Simulation summary

Task: estimate the r2SCANh result for In3AsSe3 (Amm2).
Answer: formation enthalpy -0.63 eV/atom

Task: estimate the r2SCAN result for PdH (palladium hydride) (Pm-3m).
Answer: ρ 9.16 g/cm3, E_coh 3.21 eV/atom and total DOS at the Fermi energy 0.474 per eV per atom
In the lab, PdH (Fm-3m) shows a cohesive energy of 3.29 eV per atom.

Task: estimate the HSE06 result for Ba2CaNbO5(OH) (Cm).
Answer: calculated E_g (direct) 5.06 eV

Task: estimate the HSE06 result for SbAsSe3 (R3m).
Answer: calculated E_g (direct) 0.84 eV

Task: estimate the HSE06 result for Ba[BO(OH)2]2 (C2/m).
Answer: calculated E_g (direct) 6.99 eV

Q: What does r2SCAN give for LiCuO (I4/mmm)?
A: The shear modulus μ is 36 GPa and the Young's modulus is 93 GPa.

Task: estimate the PBE result for LiCoTe2 (P-3m1).
Answer: cell volume per atom 20.5 Å³ per atom

Q: What does r2SCAN+rVV10 give for LiCaYN2 (P3m1)?
A: The max. k_t² is 9.9 %, the d_33,max is 22.0 pC/N, the largest e_33 over all crystal orientations is 1.31 C/m2, the maximum effective transverse piezoelectric coefficient e31,f is 1.83 C/m2, the g_33,max is 139.0 mV m/N and the maximum energy harvesting figure of merit e31,f²/ε is 20.0 GPa.

Q: What does r2SCAN give for KNa4(CN2)2(N3) (C2/m)?
A: The ρ is 2.23 g/cm3 and the E_coh is 4.32 eV/atom.

Task: estimate the HSE06 result for Ba2HgCdTe4 (P21/m).
Answer: calculated E_g (direct) 1.76 eV

Task: estimate the r2SCAN result for Al2SiCN2 (Imm2).
Answer: magnetic moment per atom 0.00 μ_B/atom

Task: estimate the PBEsol with the coupling to phonons result for cubic Laves phase NaAu2.
Answer: Sommerfeld coefficient 2.16 mJ/(mol K²)

Q: What does r2SCAN, of the electrons alone, at long wavelengths give for Y2AsO4(N3) (P-1)?
A: The Δn is 0.252 and the optical refractive index is 1.919.

Task: estimate the r2SCAN result for TaO(AsO4) (P21/c) (remark: without LO-TO splitting).
Answer: highest Γ-point phonon frequency 1056 cm^-1

Q: What does r2SCAN give for NaTcP2 (P63/mmc)?
A: The cell volume per atom is 16.9 Å³ per atom.

Task: estimate the r2SCAN result for Rb2CuScBr6 (Fm-3m) (remark: without LO-TO splitting).
Answer: highest Γ-point phonon frequency 229 cm^-1

Task: estimate the r2SCAN result for Cs2RbBiCl6 (R-3).
Answer: ε_inf 2.75

Q: What does r2SCAN give for InSbO4 (P2/c)?
A: The cell volume per atom is 12.1 Å³ per atom.

Task: estimate the r2SCAN, of the electrons alone result for In2IBr (C2/m).
Answer: optical refractive index 2.737 and Δn 0.217

Task: estimate the HSE06 result for LiAsO3 (R3c).
Answer: formation enthalpy -1.46 eV/atom

Task: estimate the r2SCAN result for MgIn2 (I4/mmm).
Answer: cell volume per atom 23.9 Å³ per atom

Task: estimate the r2SCAN result for Rb6(TeO3)TeF2 (Cm).
Answer: cell volume per atom 26.9 Å³ per atom

Q: What does the Bethe-Salpeter equation (on r2SCAN's bands) give for LiWSbO6 (Pbcn)?
A: The BSE binding energy of the lowest singlet exciton is 0.340 eV, the energy of the first bright exciton relative to the lowest singlet exciton is 137 meV, the energy of the first non-dark singlet exciton relative to the lowest singlet is 32 meV and the singlet–triplet energy gap ΔE_ST is 27.9 meV.

Q: What does PBEsol, at 300 K with vibrations give for β-LuAlB4?
A: The PBEsol volume at 300 K including vibrational effects is 9.75 Å³ per atom.
In experiments on it, the volume is 9.88 Å³/atom (298 K, diffraction).